First-principles data

formula, symmetry, system, functional, remark, result, experiment
normal spinel MgAl2O4, -, "Fe substitutional on Al (Fe_Al), 1 out of 16", HSE06, -, theoretical maximum gap around the Fermi energy 2.758 eV; theoretical energy gap between occupied and unoccupied states 2.758 eV; net spin magnetisation per cell 1 μB; max. atomic spin moment ms 1.055 μB, -
zircon LuVO4, -, "Ge substitutional on vanadium (Ge_V), 1 out of 6", r²SCAN, -, theoretical maximum gap around the Fermi energy 3.260 eV; theoretical energy gap between occupied and unoccupied states 0.093 eV, undoped LuVO4 (I41/amd): band gap 3.79 eV (normal-incidence reflectance maximum)
Ni2SiO4 spinel, -, -, DD-RSH-CAM, -, theoretical maximum gap around the Fermi energy 6.185 eV; theoretical energy gap between occupied and unoccupied states 6.185 eV; max. atomic spin moment ms 1.840 μB, "Ni2SiO4 (Pnma): ordered moment 2.03 μB (for Ni, 2 K, neutron powder diffraction)"
MgCdSTe, P3m1, "Sb substituting for Te (site 1 of 3), 1 in 12", HSE06, "doubtful: a missing or small moment may come from starting with too little spin, or none", theoretical maximum gap around the Fermi energy 0.683 eV; theoretical energy gap between occupied and unoccupied states 0.000 eV; net spin magnetisation per cell 0.000 μB; max. atomic spin moment ms 0.000 μB, -